Simulation summary

DD-PBE0 predicts that Zr3S5Se (space group R3) has a calculated band gap of 1.45 eV.
DD-RSH-CAM gives orthorhombic ZrSSe (space group Pnma) a calculated band gap of 1.51 eV. As measured, ZrSSe (alloy, P-3m1) has a band gap of 1.32 eV (optical absorption).
PBEsol predicts that tetragonal Ba<sub>4</sub>Cd (space group I4/m) has a calculated band gap of 0.00 eV.
CAM-B3LYP predicts that Pb2BiInS5 (space group Cmc21) (on the lattice of Ba2BiInS5) has a calculated band gap of 4.93 eV.
r²SCAN+rVV10 predicts that manganese aluminium boride MAB phase (uniaxial strain ∥ [100]: +2%) has a calculated band gap of 0.00 eV. As measured, unstrained Mn2AlB2 (Cmmm) has a band gap of 0 eV (metallic, no gap).
WC gives SrGeS2 (space group Pm) a calculated band gap of 0.87 eV.
TASK gives stannite Ag<sub>2</sub>ZnSiSe<sub>4</sub> a calculated band gap of 1.64 eV.
mBJ predicts that orthorhombic Pb<sub>2</sub>HfTiO<sub>6</sub> (space group Imm2) has a calculated band gap of 2.75 eV.
TASK predicts that Ba4N2HI (space group R-3m) (+2.25% uniaxial strain along [0001]) has a calculated band gap of 2.21 eV.
HSEsol predicts that hexagonal Au<sub>3</sub>Pd<sub>2</sub>In (space group P-6m2) has a calculated band gap of 0.00 eV.
PBEsol gives HfAu5Al4 (space group P4/mmm) (on the lattice of HfIr5Al4) a calculated band gap of 0.00 eV.
AM05 gives tetragonal SrMgAgSn<sub>2</sub> (space group I-4m2) (+3% strain along the [001] axis, no transverse cell relaxation) a calculated band gap of 0.00 eV.